Compound  Space group  System  Theory  Result  expt.
CaGe(BO3)2  R-3  -  r²SCAN  density 3.82 g/cm^3; energy relative to the most stable decomposition products 6 meV atom⁻¹; cohesive energy 6.14 eV atom⁻¹  -
Li2PtCd2  R-3m  -  r²SCAN  total magnetic moment per atom 0.00 μB/atom  -
MgCdZnP2  P2/m  -  r2SCAN, of the electrons alone, at long wavelengths  index of refraction 3.361; Δn 0.063  -
RbCu3Br4  I222  -  r2SCAN+rVV10  calculated band gap Eg 1.99 eV  -
Bi2Sn3Se6  C2/m  -  r2SCAN+rVV10  density 6.61 g/cm^3; energy relative to the most stable decomposition products 39 meV atom⁻¹; cohesive energy 3.30 eV atom⁻¹; D(EF) 0.01 per eV per atom  Bi2Sn3Se6 (orthorhombic): density 6.883 g/cm³ (calculated from X-ray cell)
LiRuIn2  F-43m  -  r²SCAN  V/N 17.2 Å³/atom  LiRuIn2 (Fm-3m): volume 16.69 Å³/atom (diffraction)
Ti2NCl2  R-3m  -  rev-vdW-DF2  total magnetic moment per atom 0.00 μB/atom  -
Zr4Ni3CuPb4  P-43m  -  r²SCAN  logarithmic moment ω_log of the Eliashberg spectral function at the r2SCAN level 17.7 meV; λ⟨ω²⟩ 74 meV²  -
K2PdS2  Immm  -  HSE06  total magnetic moment per atom 0.00 μB/atom  -
Na2HfSb2  P-3m1  -  r²SCAN  ΔHf -0.48 eV atom⁻¹  -
A-La2O3  -  carriers: both  a thermal average over PBEsol's bands (fitted to HSE06's)  m*_cond (electrons, HSE06 bands) 1.267 mₑ  -
Na6CdTe4  P63mc  -  r2SCAN+rVV10  εs 9.5  -
YIrP  I41md  -  r2SCAN, from the optical spectrum  free-carrier plasma energy 3.83 eV  -
MgZr  P4/mmm  -  r²SCAN  V/N 22.4 Å³/atom  -
ThCr2Si2-type BaRu2As2  I4/mmm  -  r²SCAN  total magnetic moment per atom 0.00 μB/atom  -
BaCu2P4  Fddd  -  r2SCAN+rVV10  V/N 18.5 Å³/atom  -